Relaxed structures from a DFT study of InGaZnO4 (R3m) with W on 6.25% of the Ga sites (7.7×10²⁰ cm⁻³); crystal with Ga and Zn in separate layers, periodic array of neutral dopants, at the undoped r2SCAN lattice

They can include metastable forms, forms that only their symmetry keeps from distorting, and reference structures, such as a clean host or a free molecule. Many lattices were held, and may come from another functional.

A doped cell at another concentration (3 Ga, 4 In, 16 O, 1 W and 4 Zn atoms, net moment 2.5 μB), relaxed in r2SCAN on the undoped crystal's lattice:
28
Lattice="-3.3106 5.7342 0 6.6213 0 0 0 -3.8228 -8.5883" pbc="T T T"
O 1.589 0.995 -8.151
O 0.047 -1.94 -8.02
O 3.329 -1.904 -8.034
O -1.652 0.934 -8.034
Ga 0.049 -1.942 -6.073
O 5.017 -0.987 -6.092
O 1.722 -0.905 -6.099
W 1.4 1.102 -6.115
O 3.3 1.826 -6.099
Ga 3.338 -1.817 -6.046
Ga -1.724 0.882 -6.046
O -0.242 2.05 -5.994
O 4.934 0.936 -4.091
O 1.565 1.008 -4.074
O 3.336 3.807 -4.147
O 0 3.861 -4.091
In 4.958 -0.951 -3.029
In 1.633 -0.943 -3.045
In -0.05 1.941 -2.982
In 3.289 1.924 -3.044
O -0.017 -0.005 -1.981
O 3.268 0.025 -2.015
O -1.686 2.885 -1.964
O 1.651 2.885 -1.981
Zn 3.219 0.053 -0.094
Zn -1.622 2.846 -0.005
Zn 1.678 2.862 -0.031
Zn -3.292 5.716 -0.032

A doped cell (15 Ga, 16 In, 64 O, 1 W and 16 Zn atoms, net moment 2 μB), relaxed in r2SCAN on the undoped crystal's lattice:
112
Lattice="-6.6213 3.8228 8.5883 6.6213 3.8228 8.5883 0 7.6456 -8.5883" pbc="T T T"
O 0.014 7.654 -6.074
O -0.014 3.836 -4.117
O 1.637 6.695 -4.117
O -3.306 9.539 -4.117
O -0.005 9.539 -4.117
O 3.308 9.555 -4.122
O -1.655 6.69 -4.014
In 0.013 7.653 -2.967
O 0.017 5.725 -1.957
O -1.655 8.621 -1.957
O 1.674 8.612 -1.97
Zn -3.315 5.731 0.012
Zn 0.005 5.731 0.011
Zn -1.655 8.607 0.011
Zn 1.663 8.606 -0.005
O 4.966 10.513 0.437
O 0.005 1.9 0.571
O -1.655 4.769 0.551
O 1.662 4.774 0.555
O 3.323 7.647 0.571
O -3.319 7.65 0.551
O 0.008 7.65 0.551
O -4.974 10.522 0.571
O -1.655 10.521 0.555
O 1.663 10.522 0.571
Ga 0.013 1.966 2.531
O -1.655 2.878 2.508
O 1.665 2.875 2.512
Ga -1.655 4.79 2.527
Ga 1.652 4.781 2.523
O -3.309 5.735 2.495
O -0.002 5.735 2.495
O 3.308 5.721 2.512
Ga -3.301 7.64 2.527
Ga -0.01 7.64 2.527
Ga 3.269 7.607 2.531
O -4.957 8.596 2.508
O -1.655 8.599 2.495
O 1.646 8.596 2.508
O 4.966 8.586 2.514
Ga -4.912 10.496 2.531
Ga -1.655 10.508 2.523
Ga 1.601 10.496 2.531
W 4.966 10.513 2.522
O -3.298 11.473 2.512
O -0.012 11.473 2.512
O 3.297 11.476 2.514
O -4.955 4.785 4.471
O -1.655 4.778 4.478
O 1.644 4.785 4.471
O 4.966 4.782 4.467
O -3.311 7.646 4.478
O 0 7.646 4.478
O 3.324 7.659 4.471
O -1.655 10.5 4.471
O 1.673 10.518 4.471
O 0.003 13.378 4.467
In 1.653 2.868 5.53
In 3.309 5.736 5.53
In -3.311 11.466 5.53
In 0.001 11.466 5.53
In -1.655 2.869 5.553
In -3.309 5.735 5.556
In -0.002 5.735 5.556
In -4.964 8.6 5.553
In -1.655 8.599 5.556
In 1.653 8.6 5.553
In 4.966 8.586 5.622
In 3.298 11.476 5.622
O -3.316 3.817 6.604
O 0.005 3.817 6.604
O 3.305 3.826 6.576
O -4.974 6.688 6.604
O -1.655 6.69 6.611
O 1.663 6.688 6.604
O 4.966 6.668 6.618
O 3.294 9.547 6.632
O -3.313 9.564 6.604
O 0.002 9.564 6.604
O -1.655 12.418 6.576
O 1.637 12.435 6.618
Zn -6.59 3.841 8.516
Zn 3.28 3.841 8.516
Zn -1.655 12.389 8.516
Zn -3.306 3.825 8.568
Zn -0.005 3.825 8.568
Zn -4.962 6.693 8.568
Zn -1.655 6.69 8.576
Zn 1.651 6.693 8.568
Zn 4.966 6.681 8.583
Zn -3.311 9.552 8.568
Zn 0 9.552 8.568
Zn 1.648 12.429 8.583
O -3.313 5.733 9.139
O 0.003 5.733 9.139
O -1.655 8.604 9.139
O 1.648 8.597 9.143
O 3.306 5.723 9.159
O -0.012 11.47 9.159
Ga -3.305 5.738 11.106
Ga -0.006 5.738 11.106
Ga 3.298 5.789 11.119
O -1.655 6.69 11.09
O 1.645 6.698 11.1
Ga -1.655 8.594 11.106
Ga 1.659 8.603 11.111
O 0.002 9.544 11.1
Ga 0.041 11.43 11.119
In -1.655 6.69 14.118
In 1.658 6.691 14.118
In 0.002 9.559 14.118
O 0.006 7.649 15.164

A doped cell (15 Ga, 16 In, 64 O, 1 W and 16 Zn atoms, net moment 1.9 μB), relaxed in r2SCAN on the undoped crystal's lattice:
112
Lattice="-6.6213 3.8228 8.5883 6.6213 3.8228 8.5883 0 7.6456 -8.5883" pbc="T T T"
O 0.003 7.517 -6.086
O 0.007 3.833 -4.094
O -1.698 6.715 -4.09
O 1.65 6.679 -4.094
O -0.011 9.505 -4.129
O 3.308 9.546 -4.121
O -3.316 9.556 -4.113
In 0.017 7.645 -2.993
O -0.007 5.738 -1.974
O -1.655 8.603 -1.976
O 1.669 8.616 -1.97
Zn 1.649 2.854 0.003
Zn -3.297 5.721 -0.001
Zn 0.011 5.728 0
Zn 3.319 5.747 0.003
Zn -4.944 8.588 -0.002
Zn -1.637 8.596 -0.001
Zn 1.672 8.605 -0.005
O -1.643 4.763 0.546
O -3.29 7.634 0.544
O 0.02 7.643 0.546
O -4.967 10.498 0.548
O -1.665 10.506 0.549
O 4.895 10.554 0.516
O -0.008 1.862 0.575
O 1.669 4.771 0.554
O 3.35 7.677 0.575
O 1.638 10.525 0.574
Ga -0.006 1.863 2.525
O -1.638 2.881 2.508
O 1.638 2.85 2.506
Ga -1.636 4.786 2.526
Ga 1.664 4.773 2.517
O -3.296 5.725 2.5
O 0.009 5.729 2.496
O 3.317 5.758 2.506
Ga -3.276 7.626 2.531
Ga 0.003 7.625 2.526
Ga 3.35 7.675 2.525
O -4.918 8.574 2.509
O -1.64 8.594 2.5
O 1.651 8.579 2.508
O 5.079 8.662 2.503
Ga -4.939 10.466 2.534
Ga -1.687 10.502 2.526
Ga 1.517 10.462 2.536
W 4.72 10.655 2.518
O -3.324 11.46 2.508
O -0.057 11.477 2.514
O 3.124 11.576 2.538
O -4.96 4.796 4.481
O -1.649 4.776 4.48
O 1.656 4.778 4.462
O 4.974 4.786 4.467
O -3.296 7.637 4.49
O 0.005 7.642 4.48
O 3.35 7.681 4.46
O -1.667 10.499 4.481
O 1.654 10.518 4.475
O 0.002 13.378 4.468
In -1.656 2.866 5.544
In 1.65 2.859 5.509
In 3.315 5.743 5.509
In 1.656 8.602 5.544
In -0.015 11.469 5.542
In -3.304 5.733 5.566
In 0.004 5.732 5.551
In -4.953 8.594 5.569
In -1.651 8.596 5.566
In 4.975 8.587 5.595
In -3.312 11.463 5.55
In 3.274 11.489 5.645
O -3.312 3.814 6.604
O 0.01 3.807 6.594
O 3.301 3.828 6.562
O -4.969 6.685 6.627
O -1.644 6.684 6.619
O 1.674 6.689 6.594
O 4.96 6.671 6.618
O -3.308 9.562 6.627
O 0.006 9.563 6.604
O 3.309 9.555 6.613
O -1.658 12.438 6.596
O 1.625 12.441 6.617
Zn 3.2 3.887 8.474
Zn -1.625 12.411 8.544
Zn -3.316 3.815 8.569
Zn -0.031 3.829 8.561
Zn -1.664 6.695 8.582
Zn 1.635 6.714 8.561
Zn 4.971 6.673 8.583
Zn 0.004 9.566 8.569
O -3.313 5.723 9.14
O 0.002 5.733 9.139
O -1.647 8.609 9.14
O 1.656 8.613 9.137
O 0.013 11.477 9.136
O 3.292 5.743 9.162
Ga -3.319 5.728 11.105
Ga -0.02 5.746 11.107
Ga 3.285 5.879 11.124
O -1.669 6.698 11.091
O 1.619 6.735 11.102
Ga -1.655 8.612 11.105
Ga 1.649 8.634 11.114
O 0.001 9.572 11.096
Ga 0.054 11.468 11.122
In -1.658 6.692 14.106
In 1.647 6.703 14.13
In 0.004 9.561 14.138
O -0.013 7.641 15.185
Zn 0.027 7.626 17.132
